Computed values

Calculations on Cs₂Ca₂BiSb in P4/nmm, tetragonal with the study of doping limits (r²SCAN+rVV10, against HSE06's band edges) yield a p-type doping limit above the valence-band top of 0.03 eV and a n-type doping limit below the conduction-band bottom of -0.73 eV.
With r²SCAN+rVV10, we obtain for KAc₃Te₄ in P6₃/mmc, hexagonal a bulk modulus of 37 GPa.
With r²SCAN+rVV10, we obtain for ThOs₂P₂ in Pnma, orthorhombic a calculated band gap of 0.3 eV.
With r²SCAN+rVV10, we obtain for LiThSnP₃ in P-3m1, trigonal a volume of 25 Å³ per atom.
Calculations on CaFe₂As₂(001) in I4/mmm, tetragonal (slab: large) with DFT-r2SCAN yield an adsorption energy of H by r2SCAN of 0.55 eV, an adsorption energy of CO by r2SCAN of -0.54 eV and an adsorption energy of H less that of CO by r2SCAN of 1.10 eV.
Calculations on LiAlC(201) in Pnma, orthorhombic with DFT-r2SCAN yield a surface energy of 1.3 J/m².
With DFT-HSE06, we obtain for P₂₀S₃ in Pc, monoclinic a calculated least direct gap of 1.27 eV.
Calculations on NiAl₂S₄ in P-3m1, trigonal with r²SCAN+rVV10 yield a net magnetic moment of 0.0 μB per atom.
With DFT-r2SCAN, we obtain for SrPbIn₂Ge₈N₁₄ in P1, triclinic a formation energy of -0.2 eV per atom.
Calculations on Y2Zr4C3N3 in P3m1 with DFT-r2SCAN yield a volume of 13 Å³ per atom.
As measured, CsCuS4 (P212121) has a volume of 25.62 Å³/atom (diffraction). Calculations on CsCuS₄ in P2₁2₁2₁, orthorhombic with DFT-r2SCAN yield a volume of 27 Å³ per atom.
Calculations on SrGeSF in R-3m, rhombohedral with DFT-r2SCAN yield a density of 3.90 g/cm³, an energy above competing phases of 73 meV/atom and a cohesive energy of 4.61 eV/atom.